## ScInN2 [P4/nmm], +1.5% biaxial strain in the (001) plane, other dimensions held
hybrid DFT (HSE06) results
calculated energy gap: 1.61 eV

## ordered BiSI0.75Cl0.25 [P3m1]
HSE06+D3(BJ) results
C44: 10.53 GPa
maximum zone-centre vibrational frequency of the computational cell: 258.5 1/cm
mixing energy relative to BiSCl and BiSI in the P3m1 structure: 6.549 meV atom⁻¹
VRH Poisson's ratio: 0.274

## Y-Rh-In compound YRhIn2 [Cmcm], +0.8% biaxial strain in the (100) plane
DFT-PBEsol results
atomic volume: 21.2 Å³ per atom

## Mg4SSeTe2 [Cm]
DFT-PBEsol results
atomic volume: 28.5 Å³ per atom

## MgNb2O5 [Cmcm]
DFT-PBEsol results
remark: without LO-TO splitting
highest phonon wavenumber at q = 0 (without LO–TO splitting): 921 1/cm

## AgGeTaO5 [C2/c]
r2SCAN+D3(BJ)-ATM results
average electronic part of the relative permittivity: 4.293
long-wavelength index of refraction (isotropic average): 2.072

## zinc-blende CdS [F-43m], -1% uniaxial strain along [001]
r2SCAN50 results
calculated energy gap: 4.57 eV
experiment: unstrained CdS (F-43m): band gap = 2.5 eV

## GeBiTe2Se [C2], -1% biaxial strain in the (001) plane
rVV10 results
strain energy E_s: 1.344 meV atom⁻¹
average in-plane stress (tensile positive): -0.656 GPa

## face-centered cubic platinum, +2.25% biaxial strain in the (111) plane
r2SCAN+SOC results
atomic volume: 15.6 Å³ per atom
experiment: unstrained Pt (Fm-3m): volume = 15.09 Å³/atom (diffraction)

## CsRbThBaS4 [P2/m], on the lattice of CsRbThPbS4
DFT-PBEsol results
remark: without LO-TO splitting
highest phonon wavenumber at q = 0 (without LO–TO splitting): 290 1/cm

## Sc-Au-Sn compound ScAuSn [P63mc]
LAK results
density of states N(E) averaged over approximately E_F ± 0.2 eV: 0.212 states/eV per atom

## Cs4OBrI [I4mm]
DFT (LDA) results
remark: doubtful: it includes the strain energy of another functional's geometry
formation energy from the elements: -1.63 eV/atom